| Compound | Symmetry | observed | Theory | Remark | Result |
|---|---|---|---|---|---|
| orthorhombic strontium zirconate | Pnma | a = 4.1 Å (perovskite, on the paper's own axes) | r2SCAN+D4 | - | unit cell dimension a 5.829 angstrom; unit-cell edge length b 8.193 angstrom; c 5.784 angstrom |
| Cs2AgBiCl6 double perovskite | Fm-3m | a = 10.793 Å (cubic double perovskite, single crystal, 298 K, single-crystal X-ray diffraction) | vdW-DF-cx | - | unit cell dimension a 10.719 angstrom |
| LiEuPSe4 | Ama2 | a = 10.559, b = 10.415, c = 6.492 Å (crystal structure refinement, on the paper's own axes) | DFT (r2SCAN) | - | unit cell dimension a 9.807 angstrom; unit-cell edge length b 9.915 angstrom; c 7.470 angstrom |
| bcc rubidium | - | a = 5.7 Å (bcc, A2, 273 K) | vdW-DF3-opt2 | - | unit cell dimension a 5.513 angstrom |
| blue bronze K3Mo10O30 | - | - | LAK | - | unit cell dimension a 18.374 angstrom; unit-cell edge length b 7.554 angstrom; c 9.994 angstrom; angle between the a and c axes 118.25 degrees |
| EuMg2Sb2 | P-3m1 | a = 4.695, c = 7.724 Å (X-ray diffraction) | revPBE+D3 | - | unit cell dimension a 4.628 angstrom; c 7.468 angstrom |
| K2SiO3 | P21/c | - | DFT-PBE | it relaxed far from the starting structure | unit cell dimension a 6.321 angstrom; unit-cell edge length b 13.362 angstrom; c 15.942 angstrom; angle between the a and c axes 108.23 degrees |
| ZnTe | F-43m | a = 6.101 Å | DFT (r2SCAN) | - | unit cell dimension a 6.124 angstrom |
| C1b MnNiSb | - | a = 5.904 Å (half-Heusler) | DFT (r2SCAN) | - | unit cell dimension a 5.893 angstrom |
| Sr2ZnSn2OS6 | P-421m | a = 9.664, c = 6.33 Å (tetragonal) | PBE0 | - | unit cell dimension a 9.712 angstrom; c 6.373 angstrom |
| aluminum chloride | C2/m | a = 5.914, b = 10.234, c = 6.148 Å (diffraction structure refinement, on the paper's own axes) | r2SCANh | - | unit cell dimension a 5.954 angstrom; unit-cell edge length b 10.308 angstrom; c 6.372 angstrom; angle between the a and c axes 107.55 degrees |
| BaTm2ZnO5 | Pnma | a = 12.258, b = 5.684, c = 7.01 Å (diffraction, on the paper's own axes) | r2SCAN+D4 | - | unit cell dimension a 12.140 angstrom; unit-cell edge length b 5.628 angstrom; c 6.951 angstrom |
| NaCl-type potassium hydride | - | a = 5.711 Å (rock salt) | revPBE+D3 | - | unit cell dimension a 5.614 angstrom |
| bismuth telluroiodide | P3m1 | a = 4.336, c = 6.84 Å | vdW-DF-cx | - | unit cell dimension a 4.336 angstrom; c 6.868 angstrom |
| GdNi | Cmcm | a = 3.778, b = 10.334, c = 4.238 Å (295 K, on the paper's own axes) | rev-vdW-DF2 | - | unit cell dimension a 3.717 angstrom; unit-cell edge length b 10.255 angstrom; c 4.209 angstrom |
| nickelphosphide (trinickel phosphide) | - | a = 8.956, c = 4.389 Å (Ni3P type, annealed at 700 C, multiphase sample, XRD) | optB86b-vdW | - | unit cell dimension a 8.914 angstrom; c 4.351 angstrom |